DFT results

Calculations on tetragonal AlIn2N3 (I-4m2) with evGW0@PBEsol yield a computed Eg of 1.21 eV.
With RS-DDH, we obtain for triclinic Br5CdClKSb (P1) a computed Eg of 4.69 eV.
Calculations on trigonal ordered In0.5Ga0.5Sb0.75As0.25 (P3m1) (+3% biaxial strain parallel to (0001), zero out-of-plane strain) with DFT-HSE06 yield a computed Eg of 0.00 eV.
Calculations on Ca2Nb2O7 (Cmc21) with DFT-HSE06 yield a computed Eg of 4.51 eV. Measurements on Ca2Nb2O7 (phase not stated) find a band gap of 4.3 eV (powder).
Calculations on LiMgLaPd2 (I-4m2) (+1.6% uniaxial strain along [100]) with DFT-PBEsol yield a computed Eg of 0.00 eV.
Calculations on rhombohedral ordered In0.8Al0.2P0.6As0.4 (R3m) with DFT (LDA) (remark: doubtful: the gap is so narrow that the bands may be crossed or inverted) yield a computed Eg of 0.14 eV.
With DFT-PBEsol, we obtain for trigonal C2ScTe2Y3 (P3m1) (keeping the Y3ScC2Se2 lattice) a computed Eg of 0.00 eV.
With DFT-PBEsol, we obtain for monoclinic BaFS (C2/m) a computed Eg of 2.37 eV. In the lab, it shows a band gap of 2.7 eV (optical reflectance).
Calculations on hexagonal CInTiV (P-6m2) with DFT (LDA) yield a computed Eg of 0.00 eV.
With DFT-HSE06, we obtain for orthorhombic CdOTe2Zn2 (Imm2) a computed Eg of 0.55 eV.
With DFT-HSE06, we obtain for orthorhombic Al3Cu2Ni (Cmmm) (keeping the PtCu2Al3 lattice) a computed Eg of 0.00 eV.
With MN15-L, we obtain for monoclinic SnSrTe2 (Cm) a computed Eg of 0.80 eV.
Calculations on LaTiIr2Ga (I-4m2) with vdW-DF-cx yield a computed Eg of 0.00 eV.
Calculations on orthorhombic Cu2SeSnTe2 (Cmc21) (keeping the Cu2GeSeTe2 lattice) with BEEF-vdW yield a computed Eg of 0.00 eV.
Calculations on HfInTe2 (R-3m) with DFT-HSE06 yield a computed Eg of 0.00 eV.
With DD-RSH-CAM+SOC, we obtain for B-type Sc2O3 (C2/m) a computed Eg of 6.59 eV. As measured, Sc2O3 (Ia-3) has a band gap of 6.0 eV (approximate).
Calculations on rhombohedral rubidium tantalate (RbTaO3) (R-3) with DD-RSH-CAM yield a computed Eg of 7.94 eV.
With GW (G₀W₀@PBE), we obtain for trigonal ordered Ga0.5Al0.5N (P3m1) a computed Eg of 4.29 eV.
Calculations on cubic KN2P (Fd-3m) with GAM yield a computed Eg of 2.60 eV.
Calculations on zinc-blende ZnS (F-43m) (+2.25% shear strain between [110] and [001]) with BLYP+D3(BJ) yield a computed Eg of 2.08 eV. Measurements on unstrained ZnS (cubic, F-43m) find a band gap of 3.67 eV (298 K).
Calculations on BaIn2O4 (P6322) with r2SCANh+SOC yield a computed Eg of 2.64 eV. Experiment gives BaIn2O4 (monoclinic, P21/c) a band gap of 2.8 eV (powder, diffuse reflectance).
With DFT-PBEsol, we obtain for rhombohedral Ge4MnS2Se3 (R3m) (remark: not the ground state) a computed Eg of 0.22 eV.
Calculations on triclinic ordered CdS0.2Te0.4Se0.4 (P1) with DFT-HSE06 yield a computed Eg of 1.48 eV.
Calculations on monoclinic strontium carbide (SrC2) (C2/m) with vdW-DF3-opt1 yield a computed Eg of 2.30 eV.